DFT results

At the DFT (PBE) level, L10 PtCo shows a volume of 13.5 Å3/atom. In experiments on it, the volume is 13.34 Å³/atom (diffraction). At the DFT (PBEsol) level, Si3C2Ge (space group No. 44) shows an a-axis lattice constant of 3.130 Å, a b of 10.28 Å, a cell length c of 4.853 Å, a D_calc of 3.849 g/cm³, an average nearest-neighbour interatomic distance of 1.987 Å and a shortest nearest-neighbor distance of 1.907 Å. According to PBE+D3(BJ), a two-dimensional (2D) nanosheet of MoCr2S6 (space group No. 12) (1 ML) has a work function of 5.48 eV. According to DFT (PBE), S substituting for Br in RbSn2AsBr2 (space group P-6m2) (1 in 8) (remark: doubtful) has a substitution energy E_sub of 1.03 eV. According to DFT (PBE), the strontium hydride (111) surface (space group No. 225) (6.8 Å thick film) has an ionization potential (IP) of 4.36 eV. According to r2SCAN meta-GGA, the FeB-type titanium monosilicide (001) surface (9.9 Å thick film) has a surface energy per unit area of 2.58 J/m2. At the DFT (PBE) level, the (11-20) surface of MgGeN2 (space group R-3m) (5.9 Å film) (remark: doubtful: it includes the strain energy of another functional's geometry) shows a surface energy per unit area of 1.67 J/m2. At the DFT (PBEsol) level, Ge4Si (space group No. 44) shows an E_form of 0.01 eV/atom. According to DFT (PBEsol), the point defect Ga(Ti) (site 1 of 2) in Ti2NiMnO6 (space group No. 146) (substituted fraction x = 1/8) (remark: not the ground state) has an a-axis lattice constant of 5.028 Å, a cell length c of 13.81 Å, a mean dopant–neighbour distance over the 6 closest atoms of 2.029 Å and a ΔV/V (per-atom volumes) of -0.774 %. According to optB88-vdW, a sheet of HfTaSe4 (space group C2/m) (4 layers) has a work function of 5.07 eV. At the HSE06@PBE level, the GaAl5N6 (10-10) surface (space group No. 157) (9.4 Å thick film) shows a theoretical bandgap energy of 4.11 eV. According to GLLB-SC, Sn2Ge2SSe3 (space group No. 6) has a hole eff. mass (directional harmonic avg.) of 0.483 m_e. At the PET-OMat-S (machine-learned potential) level, Co6LiP4 (space group No. 187) shows a volume of 11.2 Å3/atom. At the DFT (PBE) level, lanthanum zirconate pyrochlore shows an average electron effective mass of 1.08 m_e. At the DFT (PBEsol) level, the Al2InScO6 (10-10) surface (space group No. 164) (11.2 Å thick film) shows an average nearest-neighbour interatomic distance of 1.899 Å, a geometric slab thickness excluding atomic radii of 10.49 Å and a shortest nearest-neighbor distance of 1.755 Å. At the DFT (PBEsol) level, ZnMg3Se4 (space group No. 166) shows an E_form of -1.04 eV/atom. According to PET-OMAD-S (machine-learned potential), the (010) surface of PbTe (space group P63/mmc) (7.7 Å film) has a surface energy per unit area of 0.27 J/m2. According to TPSS, 2H-SnS2 (space group P-3m1) (remark: doubtful: it includes the strain energy of another functional's geometry) has an E_form of -0.41 eV/atom. In the lab, it shows a formation enthalpy of -153.6 kJ/mol (298 K). According to MACE-MPA-0 (machine-learned potential), ReW6 (space group No. 12) has an E_form of 0.03 eV/atom. According to DFT (PBEsol), SiGe5N8 (space group No. 82) (remark: doubtful) has a hole eff. mass (directional harmonic avg.) of 1.408 m_e. According to DFT (PBE), the anti-NiAs-type niobium nitride (10-10) surface (5.1 Å thick film) has an electronic density of states near the Fermi level (within about 0.2 eV) of 0.766 states/eV per atom. At the PBE+D3(BJ) level, the sodium bismuth sulfide (100) surface (space group No. 43) (10.2 Å thick film) shows an electron affinity of 3.89 eV. According to PET-MAD-S 1.6 (machine-learned potential), La4N3HF2 (space group No. 6) has an E_form of -2.25 eV/atom. At the WC level, the point defect Bi(Sn) (next to 3 S and 3 Se) in Sn2PbSSe2 (space group No. 156) (Bi doping level: 25%) (remark: doubtful) shows a cell spin magnetic moment of 0.000 μ_B and a largest local spin magnetic moment μ_spin of 0.000 μ_B. At the PBE+D3 level, a two-dimensional (2D) nanosheet of antimony trisulfide (space group No. 166) (2-layer slab) shows an electron affinity of 5.12 eV. At the DFT (PBE) level, the point defect Bi(Nb) in niobium monoxide (space group No. 221) (substituted fraction x = 1/12) (remark: doubtful: it includes the strain energy of another functional's geometry) shows a substitution energy E_sub of 4.78 eV. At the PET-MAD-S 1.6 (machine-learned potential) level, Al5In2AsSb6 (space group No. 8) shows an E_form of -0.28 eV/atom. According to DFT (PBE), LiGa3 (space group No. 166) (ε_biaxial = -1.6%, strain plane (111)) has an a-axis lattice constant of 5.681 Å and a cell length c of 7.191 Å. According to DFT (PBE), the point defect Va(C)^0 (site 1 of 5) in tantalum carbide (space group No. 156) (30-atom supercell) has an electronic density of states near the Fermi level (within about 0.4 eV) of 0.457 states/eV per atom. At the DFT (PBEsol) level, Al4AsSb3 (space group No. 38) shows a volume of 27.5 Å3/atom. According to DFT (PBE), the point defect O(P) (next to 2 Al and 2 Ga) in Ga2AlP2As (space group No. 44) (substituted fraction x = 1/10) (remark: doubtful: the moment doesn't fit the electron count, so bands are partly filled on this k-mesh) has a cell spin magnetic moment of 0.704 μ_B and a largest local spin magnetic moment μ_spin of 0.044 μ_B. At the DFT-LDA level, Ga2InSc6N9 (space group No. 162) (remark: doubtful: it includes the strain energy of another functional's geometry) shows an E_form of -1.63 eV/atom.